First-principles data

crystal  space group  system  theory  result  measured
BaCo2Si2  I4/mmm  (100) surface, 7.8 Å film  r²SCAN  avg. NN distance rNN 2.443 Å; slab thickness between the outermost nuclei 5.108 Å; shortest interatomic distance d_min 2.193 Å  -
La2 S1 Se1 Te4  -  neutral vacancy on the La sublattice (V_La) (next to 4 S, 1 Se and 4 Te) in a sheet, calculated in a cell of 32 atoms  PBEsol  density of states within about 0.4 eV of the Fermi energy 0.385 states/eV per atom  -
O4 Ta1 Tb1  C2/c  (0 1 0) facet, slab thickness = 10.9 Å  PBEsol  specific surface energy 1.40 J/m^2  -
TiCo2Cu  P4/mmm  -  PBEsol  density of states within about 0.4 eV of the Fermi energy 0.777 states/eV per atom; spin polarisation of the electronic states near the Fermi level -51.73 %; maximum atom-resolved spin moment 0.477 μ_B  -
Pt5 Zn6  Immm  -  PBEsol  density of states within about 0.4 eV of the Fermi energy 0.250 states/eV per atom  -
Au1 Rh1 Sn2  P-3m1  Ni substitutional on Rh (Ni_Rh), substituted fraction x = 1/9  r2SCAN+rVV10  ΔE_sub 0.57 eV  -
Al6 Nb4 Rh1 Ru1  P-3m1  -  HSE06  shear modulus (VRH average) 102.8 GPa; Young's modulus E in the Hill approximation 259.2 GPa; frequency of the highest optical mode at Γ in the computed cell 522.1 1/cm; formation energy referenced to the P63/mmc phases of Nb2RhAl3 and Nb2RuAl3 -4.384 meV per atom; polycrystalline Poisson's ratio ν (Hill average) 0.260; speed of sound (longitudinal, polycrystalline) 6.893 km s⁻¹  -
Al1 Ru4 Ti3  I4/mmm  -  PBEsol  formation energy from the elements -0.78 eV/atom  -
P1 S1 U1  P4/nmm  -  PBEsol+D4  net magnetization 0.65 Bohr magnetons per atom  saturation moment per atom = 0.3433 μB (single crystal, 20 K, vibrating-sample magnetometry)
Ca1 Se4 Sr3  Pm-3m  -  PBEsol  computed VBM–CBM gap 1.99 eV  -
RhAsTe  P213  -  SevenNet-0+D3(BJ) (machine-learned potential)  volume per atom 19.5 Å^3/atom  -
Cu4 Ga8 Y1  C2/m  -  r²SCAN  density of states within about 0.4 eV of the Fermi energy 0.266 states/eV per atom  -